First-principles data

compound; space group; functional; volume [A^3/atom]; measured
orthorhombic Br1 I1 Ra1; #62; r²SCAN+rVV10; 39.4; -
ellisite (Tl3AsS3); #160; rev-vdW-DF2; 26.9; volume 26.41 Å³/atom (diffraction)
tetragonal As2 Fe2 Na1; #139; PBE; 18.0; -
monoclinic Cr1 Mn3 O8 Rb1; #10; r²SCAN+rVV10; 14.6; -
orthorhombic La2 S1 Te2; #72; PBE; 33.8; -
monoclinic Bi1 K1 P2 S6; #4; r2SCAN; 25.1; volume 24.25 Å³/atom (293 K, diffraction)
orthorhombic K1 Lu1 Mn1 Se3; #63; r²SCAN+rVV10; 26.4; -
YCl2F; P63/mmc; rev-vdW-DF2; 21.2; -
CsHg4Bi3; P4/mmm; PBE; 35.1; -
Cs2Hg3Te4; P42/mcm; r²SCAN+rVV10; 37.4; -
tetragonal K1 Ru2 Sb2; #139; r2SCAN; 24.9; -
tetragonal B2 Li1 Os5 Ta2; #127; PBE; 12.8; -
pyrochlore Mn2Sc2O7; -; r2SCAN; 10.0; -
cubic Cs2AgSbBr6; -; r²SCAN+rVV10; 34.5; -
monoclinic K1 Pb2 Rb1 S3; #9; r²SCAN+rVV10; 32.6; -
cubic F7 Li4 V1; #216; r²SCAN+U; 11.8; -